Calculated properties

Compound  Symmetry  Case  experiment  Functional  Remark  Result
Sc3RuC4  Immm  -  -  DFT-LDA  -  near-Fermi-level density of states (DOS, window half-width ≈ 0.2 eV) 0.362 states/eV per atom
Cu2Se  Pn-3m  -  Cu2Se (phase not stated): band gap = 1.2 eV (possibly direct)  GW (G₀W₀@LDA)  -  calculated E_gap 2.59 eV
hcp Pt  -  (0001) plane strained biaxially by +4.5%  -  DFT (PBEsol)  doubtful  near-Fermi-level density of states (DOS, window half-width ≈ 0.2 eV) 2.241 states/eV per atom
Ti5C2N3  I4/mmm  -  -  DFT (PBEsol)  -  volume per atom 9.5 Å³/atom
CuGaS2  P63/mmc  -  CuGaS2 (I-42d): volume = 18.75 Å³/atom (diffraction)  DFT-LDA  -  volume per atom 18.6 Å³/atom
SrZnVO4  I4mm  -  -  DFT (PBE)  -  mass per unit volume 5.043 g/cm³; mean distance to the closest neighbouring atom 1.930 Å; cell parameter a 3.742 Å; lattice parameter c 12.60 Å; ⟨dNN⟩ (Zn site, 9-fold coordination) 2.626 Å
ordered Ta0.75Nb0.25C  Cmmm  -  -  DFT (PBE)  -  near-Fermi-level density of states (DOS, window half-width ≈ 0.2 eV) 0.320 states/eV per atom
BaMnF4  Cmc21  NSP calculation  BaMnF4 (Cmc21): volume = 16.13 Å³/atom (296 K, diffraction)  DFT (PBE)  -  volume per atom 14.8 Å³/atom
MnCo2  P-3m1  at 5 GPa  -  DFT-LDA  -  near-Fermi-level density of states (DOS, window half-width ≈ 0.2 eV) 1.462 states/eV per atom; average Fermi velocity 3.010 10⁵ m/s
SrVO2Se  P4/mmm  -  -  DFT-LDA  -  lowest zone-centre optic mode frequency (negative when imaginary) -197.3 cm^-1
TiCoCu2  Pmmm  +1.5% [100] uniaxial strain, lateral dimensions fixed  -  DFT (PBE)  -  mean distance to the closest neighbouring atom 2.404 Å; shortest Co nearest-neighbour distance 2.449 Å; maximum distance from Co to its first-shell neighbors 2.646 Å
H2FeO2  -  free-standing 2D crystal, -1% in-plane biaxial strain  -  DFT (PBEsol)  -  magnetic moment per atom 0.80 Bohr magnetons per atom
Sr4Hf3O10  I4/mmm  -  -  DFT (PBE)  -  electron effective mass m* 0.51 m0
MgSiN2  R3m  -  -  DFT-LDA  -  volume per atom 10.5 Å³/atom
NaCuSe  P4/nmm  -  -  PBE+D3(BJ)+U  -  lowest zone-centre optic mode frequency (negative when imaginary) 69.15 cm^-1
Lu2MnPtO6  P21/c  -  -  PBE+U  -  cell parameter a 5.310 Å; unit-cell parameter b 5.670 Å; lattice parameter c 9.456 Å; β (conventional cell) 123.9 deg